SevenNet-l3i5 (machine-learned potential) predicts that TiMo in Cmmm, No. 65 ([010] axis strained uniaxially by -0.5%) has a total energy per atom referenced to zero strain of 0.165 meV/atom and a uniaxial stress σ (positive in tension) of -0.659 GPa.
PBE predicts that CaGe$_2$ in Cmmm, No. 65 has a theoretical density of 4.315 g/cc, a mean distance to the closest neighbouring atom of 2.733 Å, a lattice parameter a of 4.628 Å, a lattice parameter b of 7.281 Å, a unit-cell edge length c of 4.233 Å and a minimum distance from Ca to any other atom of 3.191 Å.
HSEsol predicts that tetragonal SiS$_2$ in I$\bar{4}$2d, No. 122 ([100] axis strained uniaxially by -3%) has a computed minimum vertical band gap of 3.895 eV.
PBEsol gives WTeMo2O12 in P4 a computed minimum vertical band gap of 0.696 eV.
PBE predicts that Ti$_2$NbN$_3$ in Immm, No. 71 has a V/N of 10.0 A^3/atom.
PET-MAD-S 1.6 (machine-learned potential) gives ordered Hf$_{0.2}$Zr$_{0.4}$Ti$_{0.4}$N in R$\bar{3}$m, No. 166 a Voigt–Reuss–Hill shear modulus of 142.8 GPa, a Young's modulus (Voigt–Reuss–Hill average) of 353.0 GPa, a second-order elastic constant C$_{11}$ of 395.4 GPa, a second-order elastic constant C$_{12}$ of 114.5 GPa, a second-order elastic constant C$_{13}$ of 152.6 GPa and a second-order elastic constant C$_{33}$ of 378.6 GPa.
PBEsol gives a 2D slab of BiSbSeTe$_2$ (uniaxial strain of +0.8% in the sheet plane, transverse to the shortest primitive vector) (remark: doubtful: the k-points may have missed a band edge, or a crossing of bands) an ionization potential of 5.34 eV.
PBE gives fluorite RuO$_2$ (at 6 GPa) a V/N of 9.2 A^3/atom. Experiment gives RuO2 (P42/mnm) at ambient pressure a volume of 10.46 Å³/atom (diffraction).
PBEsol predicts that a sheet of Ge2In2S5 has an ionization potential of 5.91 eV.
PET-OMAD-S (machine-learned potential) predicts that RuCoNi$_2$Si$_8$ in Cmmm, No. 65 (at 8 GPa) has a V/N of 12.7 A^3/atom.
RPBE predicts that a 2D slab of TaWS$_3$Se (ΔL/L$_0$ = +2% along the in-plane direction orthogonal to a shortest lattice vector, other dimensions clamped) has a N(E) within ~0.2 eV of E$_F$ of 0.462 states/eV per atom.
LDA predicts that Pb$_2$Bi$_2$Se$_5$ in P$\bar{3}$m1, No. 164 ((0001)-plane biaxial strain: -2%) has a computed minimum vertical band gap of 0.433 eV.
LDA predicts that Na$_3$OCl in Pm$\bar{3}$m, No. 221 has a computed energy gap of 2.31 eV.
PET-OMat-S+D3(BJ) (machine-learned potential) gives MnSe in Pmc2$_1$, No. 26 ([100] axis strained uniaxially by -3%) (remark: doubtful) a total energy per atom referenced to zero strain of 2.690 meV/atom and a uniaxial stress σ (positive in tension) of -1.070 GPa.
HSE06@PBE predicts that ordered In$_{1.5}$Al$_{0.5}$O$_3$ in R3, No. 146 has a computed minimum vertical band gap of 3.491 eV.
PW91 gives HfTiCN in P3m1 a N(E) within ~0.2 eV of E$_F$ of 0.396 states/eV per atom and a Fermi velocity averaged over the Fermi surface of 4.045 10⁵ m/s.
SevenNet-l3i5 (machine-learned potential) predicts that wurtzite AlSb ((11$\bar{2}$0)-plane biaxial strain: -0.5%) has a V/N of 30.1 A^3/atom. Experimentally, unstrained AlSb (F-43m) has a volume of 28.86 Å³/atom (diffraction).
r2SCAN predicts that ordered Si$_{0.25}$Ge$_{1.75}$Mo in Pm, No. 6 ((001)-plane biaxial strain: +3%) has a N(E) within ~0.4 eV of E$_F$ of 0.143 states/eV per atom, a total energy per atom referenced to zero strain of 28.47 meV/atom and a mean in-plane stress (negative in compression) of 9.482 GPa.
PBE predicts that TiCoNiSi$_3$ in R3m, No. 160 has a V/N of 13.9 A^3/atom.
WC predicts that Ba$_2$Si$_3$C in R32, No. 155 (remark: doubtful: it includes the strain energy of another functional's geometry) has a formation energy of -0.07 eV per atom.
HSE06 gives a 2D slab of Sn$_3$S$_2$Se$_4$ (+1.6% equibiaxial in-plane strain) (remark: doubtful) a CBM depth below vacuum of 5.01 eV.
PBEsol gives ordered Ga$_{0.5}$Al$_{0.5}$As in Pmn2$_1$, No. 31 a theoretical density of 4.452 g/cc and a mean distance to the closest neighbouring atom of 2.458 Å.
revPBE predicts that a nanosheet of TiGeS₂Se₂ has a computed energy gap of 0.00 eV.
PBE+U gives Na3Tl2CoO4 in Pmn21 a lattice parameter a of 7.537 Å, a lattice parameter b of 8.672 Å and a unit-cell edge length c of 5.966 Å.